Crystal, Space group, Case, Functional, Remark, Average volume per atom [Å³ per atom], lab value
Na6Sn2Zn, No. 12, (010) in-plane biaxial strain of +2.4%, PBEsol, -, 29, "unstrained Na6Sn2Zn (C2/m): volume = 28.26 Å³/atom (293 K, diffraction)"
γ-GaSe, -, (0001) in-plane biaxial strain of -1.2%, rev-vdW-DF2, -, 25, unstrained GaSe (P63/mmc): volume = 24.13 Å³/atom (diffraction)
Cl8I3Sb, No. 2, "ε_[100] = +1%, uniaxial", r²SCAN+D3(BJ)-ATM, -, 32, unstrained Cl8I3Sb (P-1): volume = 31.29 Å³/atom (diffraction)
ordered Cd0.25Zn0.75Se0.75Te0.25, No. 8, "ε_[010] = -3.6%, uniaxial", Stillinger-Weber (force field), -, 25, -
V2AlC MAX phase, P63/mmc, -, PET-OMat-S (machine-learned potential), -, 12, -
HfO6PbSrTi, No. 47, (001) in-plane biaxial strain of +3%, PBEsol, -, 13, -
O3-NaCoO2, R-3m, -, revPBE, -, 10, -
ordered Hf0.5Ti0.5GeO4, No. 21, -, MACE-MPA-0 (machine-learned potential), -, 12, -
ordered Ba0.5Ca0.5ZrO3, No. 65, -, rigid-ion Morse (force field), -, 14, -
tetragonal YC2, I4/mmm, +1% biaxial strain in the (100) plane, MACE-MPA-0 (machine-learned potential), -, 14, unstrained YC2 (I4/mmm): volume = 13.95 Å³/atom (diffraction)
HgS, P63mc, -, r²SCAN, -, 26, HgS (F-43m): volume = 25.05 Å³/atom (diffraction)
HfO9Sr3Ti2, No. 65, (001) in-plane biaxial strain of -2%, PBEsol, -, 12, -
CdHg5S6, No. 6, -, PBE+D3(BJ), -, 26, -
Ni6SbTe2, No. 107, (110) in-plane biaxial strain of -1%, LDA, -, 14, -
Nb6As5P, C2, +3% biaxial strain in the (001) plane, PBEsol, -, 18, -
Ga2InO6Sc, No. 8, -, MACE-MPA-0 (machine-learned potential), doubtful: it relaxed to a cell whose proportions differ from the given one's by over 8%, 12, -